First-principles data

WNbKO6 in Pm, monoclinic
functional: DFT (r2SCAN)
theoretical band gap: 1.55 eV

NbNaB2O6 in C2/c, monoclinic
functional: DFT (r2SCAN)
theoretical band gap: 3.34 eV

orthorhombic TaNaO3 in Pnma, orthorhombic
functional: hybrid DFT (HSE06)
theoretical band gap: 4.17 eV
measured: band gap = 4.0 eV (orthorhombic perovskite)

MnKCsSe4 in Cc, monoclinic
functional: DFT (r2SCAN)
theoretical band gap: 0.91 eV

Al3Tl2K2F13 in P2/m, monoclinic
functional: r²SCAN+rVV10
theoretical band gap: 4.53 eV

WZnPb2O6 in R-3, rhombohedral
functional: DFT (r2SCAN)
theoretical band gap: 2.75 eV

CsRbBi2O4 in C2
functional: hybrid DFT (HSE06)
theoretical band gap: 3.26 eV

Bi2Mg2LiCs in C2/m, monoclinic
functional: HSEsol
theoretical band gap: 1.30 eV

TlGdMg2O5 in Cmcm
functional: hybrid DFT (HSE06)
theoretical band gap: 3.10 eV

sulvanite NbCu3S4 in P-43m, cubic
functional: HSEsol
theoretical band gap: 2.65 eV

HP-clinoenstatite MgSiO3
functional: DFT (r2SCAN)
theoretical band gap: 5.57 eV
measured: MgSiO3 (enstatite, Pbca): band gap = 8.8 eV (300 K, normal-incidence specular reflectance)

HfLu2SrO6 in R3, rhombohedral
functional: DFT (r2SCAN)
theoretical band gap: 4.76 eV

AuBi2O4Br in P4/mbm, tetragonal
functional: hybrid DFT (HSE06)
theoretical band gap: 2.27 eV

Ca2BiNbO6 in R3
functional: hybrid DFT (HSE06)
theoretical band gap: 4.02 eV

Hg3Te2Br2 in I213, cubic
functional: hybrid DFT (HSE06)
theoretical band gap: 2.62 eV
measured: band gap = 2.5 eV

ScTlCs2F6 in Fm-3m, cubic
functional: r²SCAN0
theoretical band gap: 7.33 eV